Simulation summary

1. ordered AlP0.75As0.25 (Amm2): RPBE+D3 (remark: doubtful: it includes the strain energy of another functional's geometry) formation energy per atom -0.6 eV/atom
2. RuCoNiSi6 (P3m1), +5.4% shear strain between [1-100] and [11-20]: DFT (PBE) D(E) averaged from about 0.2 eV below to about 0.2 eV above EF 0.373 states/eV per atom, strain energy per atom 6.430 meV/atom, shear stress 2.539 GPa
3. face-centered cubic platinum: optB88-vdW cell volume per atom 16 Å3/atom [experiment: volume = 15.09 Å³/atom (diffraction)]
4. plumbous chloride, two-dimensional crystal, both in-plane lattice constants changed by +1.5%: HSE06 hybrid DFT calculated smallest valence-to-conduction band gap at the same k-point 4.768 eV
5. BaBrI (F-43m), at 8 GPa: GW (G0W0 from PBEsol) calculated band gap 5.5 eV [experiment: BaBrI (Pnma) at ambient pressure: band gap = 5.58 eV (measured exciton peak)]
6. Rb2LiGdCl6 (Fm-3m): PBE+U highest spin magnetic moment among all atomic sites 6.850 μB
7. gallium monoselenide, two-dimensional crystal: DFT (PBE) frequency of the lowest Γ-point optical mode (negative values denote imaginary frequencies) 53.62 1/cm
8. zinc-blende aluminium antimonide, -3.6% equibiaxial strain in (001), other strain components zero: r2SCAN meta-GGA calculated smallest valence-to-conduction band gap at the same k-point 2.557 eV [experiment: unstrained AlSb (F-43m): smallest direct gap = 2.22 eV (300 K)]
9. Nb3Mo3Co7 (R3m), -2% uniaxial deformation along [0001]: DFT (PBE) cell volume per atom 13 Å3/atom
10. cubic trilithium bismuthide (Fm-3m): r²SCAN+D3(BJ) GH 26.12 GPa, aggregate Young's modulus Y (VRH) 61.49 GPa, elastic stiffness constant C11 45.48 GPa, elastic stiffness constant C12 24.86 GPa, elastic stiffness constant C44 47.74 GPa
11. lithium manganese arsenate (I-4), +1.6% uniaxial deformation along [001]: DFT (PBE) unit cell dimension a 4.944 Å, c-axis length 8.079 Å, density 3.377 g/cc, mean NN distance 1.819 Å, shortest bond length from O to its first coordination sphere 1.728 Å, distance from O to its farthest first-shell neighbor 1.728 Å
12. Al2Cu (P-3m1), (0001) plane strained biaxially by +2%: DFT-LDA (remark: without LO-TO splitting) highest Γ-point phonon frequency 347 1/cm
13. Ta5N6 (P6_3/mcm), -0.5% uniaxial deformation along [11-20]: DFT (PBE) mean transverse strain ε_trans 0.127 %
14. GaAl3Sb2As2 (R3m): DFT (PBEsol) cell volume per atom 26 Å3/atom
15. Hf2TiMoC4 (C2/m), -0.5% uniaxial deformation along [010]: r2SCAN meta-GGA D(E) averaged from about 0.2 eV below to about 0.2 eV above EF 0.334 states/eV per atom, strain energy per atom 0.446 meV/atom, uniaxial stress σ (positive in tension) -2.443 GPa
16. Mg2AsBr (R3m): PET-MAD-S 1.6 (machine-learned potential) GH 12.64 GPa, aggregate Young's modulus Y (VRH) 33.19 GPa, elastic stiffness constant C11 61.93 GPa, elastic stiffness constant C12 34.09 GPa, elastic stiffness constant C13 11.09 GPa, elastic stiffness constant C33 43.25 GPa
17. ordered Sb2Se0.5S0.5 (P-3m1): rev-vdW-DF2 density 6.003 g/cc, mean NN distance 2.865 Å, unit cell dimension a 4.120 Å, c-axis length 22.51 Å, average distance from the Sb site to its 6 nearest neighbors 3.036 Å
18. Bh CoPt, at 8 GPa: LAK D(E) averaged from about 0.2 eV below to about 0.2 eV above EF 0.761 states/eV per atom, average electron speed at the Fermi level 4.614 10⁵ m/s, near-EF spin polarization -65.70 %, highest spin magnetic moment among all atomic sites 2.123 μB [experiment: CoPt (CuAuI type, P4/mmm) at ambient pressure: ordered moment = 1.6 μB (for Co, atomically ordered)]
19. HfSnO4 (P4/mmm): SevenNet-0 (machine-learned potential) cell volume per atom 11 Å3/atom
20. ZrSiC2 (R3m), +1.6% uniaxial deformation along [0001]: DFT (PBEsol) frequency of the lowest Γ-point optical mode (negative values denote imaginary frequencies) 128.5 1/cm
21. TaNb3As2P2 (Pmm2), -1.2% uniaxial deformation along [001]: r2SCAN meta-GGA D(E) averaged from about 0.2 eV below to about 0.2 eV above EF 0.153 states/eV per atom, strain energy per atom 1.581 meV/atom, uniaxial stress σ (positive in tension) -2.456 GPa
22. L10 PtZn (P4/mmm), (001) plane strained biaxially by -1%: PET-OMat-S (machine-learned potential) (remark: without LO-TO splitting) highest Γ-point phonon frequency 192 1/cm
23. VMoSe3Te (P3m1), with the lattice vectors of WMoSe3Te: rev-vdW-DF2 highest spin magnetic moment among all atomic sites 0.770 μB
24. LiPSe2 (Cc), on the lattice of LiAsSe2: DFT (PBE) mean NN distance 2.400 Å, average distance from the P site to its 3 nearest neighbors 2.329 Å